| Formula | Symmetry | Functional | Remark | Volume [Å³ per atom] | expt. |
|---|---|---|---|---|---|
| Mg2ZnN2 (magnesium zinc nitride) | I4/mmm, tetragonal | HSE06 | - | 12 | - |
| intermetallic MnFe2Pt4Ni4 | Immm, orthorhombic | PBEsol | - | 13 | - |
| SnCa2SiO6 | C2/m, monoclinic | MACE-MPA-0 (machine-learned potential) | - | 11 | - |
| In2Ba3O5Se | P4/mmm, tetragonal | HSE06 | - | 19 | - |
| intermetallic Fe13In3 | Amm2, orthorhombic | PBEsol | - | 13 | - |
| AgAs2 | P21/c | PBEsol | - | 22 | - |
| CaCuO2 | Cmmm | PET-MAD-S 1.6 (machine-learned potential) | - | 12 | - |
| ErS (erbium sulfide) | Fm-3m, cubic | PBEsol | not the ground state | 20 | volume 20.15 Å³/atom (diffraction) |
| YSc4AlN6 | P3m1 | PBEsol | doubtful: it relaxed to a cell whose proportions differ from the given one's by over 8% | 11 | - |
| intermetallic Fe2Ni3 | C2/m, monoclinic | r2SCAN+rVV10 | - | 11 | - |
| BaTa2Se6 (barium tantalum selenide) | C2/m, monoclinic | HSE06 | - | 31 | - |
| Cr2HfVN4 (chromium hafnium vanadium nitride) | R3m, rhombohedral | r2SCAN | - | 10 | - |
| intermetallic VNi3 | Pmmn, orthorhombic | r2SCAN+rVV10 | - | 11 | VNi3 (I4/mmm): volume 11.14 Å³/atom (diffraction) |
| CdSiAsP | I212121, orthorhombic | vdW-DF2 | - | 25 | - |
| intermetallic Rh7Pt2 | P-31m, trigonal | MACE-MPA-0 (machine-learned potential) | - | 14 | - |
| Fe3SnGe (iron tin germanide) | R-3m, rhombohedral | PET-OMat-S (machine-learned potential) | - | 15 | - |